Simulation summary

PET-MAD-S 1.6 (machine-learned potential) predicts that ordered Rb0.5K0.5TlBr1.5Cl0.5 (Pm, no. 6) has a bulk modulus of 16 GPa.
DFT (PBEsol) gives BaLaTe2 (R-3m) a bulk modulus of 45 GPa.
r2SCAN meta-GGA gives CuWTi2 (P4/mmm, no. 123) a bulk modulus of 160 GPa.
PET-OMAD-S (machine-learned potential) gives L12 Al3Zr (Pm-3m, no. 221) a bulk modulus of 95 GPa.
PET-OMat-S (machine-learned potential) gives ordered Ta0.5Nb1.5Ti0.5Hf0.5Si2 (Pm, no. 6) a bulk modulus of 176 GPa.
DFT (PBEsol) predicts that GaAg3Ba (I4mm, no. 107) has a bulk modulus of 60 GPa.
DFT (PBEsol) predicts that Cd2MgBeTe4 (Cm, no. 8) has a bulk modulus of 43 GPa.
AFQMC predicts that PbF2 (Fm-3m, no. 225) has a bulk modulus of 80 GPa. Experimentally, PbF2 (Fm-3m) has a bulk modulus of 61.07 GPa (fluorite, single crystal, from stiffness constants).
DFT (PBEsol) gives SnCdPb2Se4 (P2/m, no. 10) a bulk modulus of 57 GPa.
r2SCAN meta-GGA predicts that arsenopyrite FeAsS (P = 3 GPa) has a bulk modulus of 168 GPa. Experimentally, FeAsS (P21/c) has a bulk modulus of 123 GPa (powder, synchrotron X-ray diffraction in a diamond anvil cell to 28.2 GPa).
MACE-MPA-0 (machine-learned potential) predicts that AuPtRuV (Pmmm, no. 47) has a bulk modulus of 234 GPa.
DFT (PBEsol) predicts that Al2CuNi (R3m, no. 160) has a bulk modulus of 138 GPa.
HISS predicts that Sn2Ir2Cd (P-3m1, no. 164) has a bulk modulus of 161 GPa.
MACE-MPA-0 (machine-learned potential) gives HgAu2GeS2Te2 (C2, no. 5) (remark: doubtful: it relaxed to a cell whose proportions differ from the given one's by over 8%) a bulk modulus of 23 GPa.
DFT (PBEsol) predicts that CaAlSiN3 (P21) has a bulk modulus of 175 GPa.
DFT-LDA predicts that ordered Cd0.5Zn0.5S0.75Te0.25 (R3m, no. 160) has a bulk modulus of 64 GPa.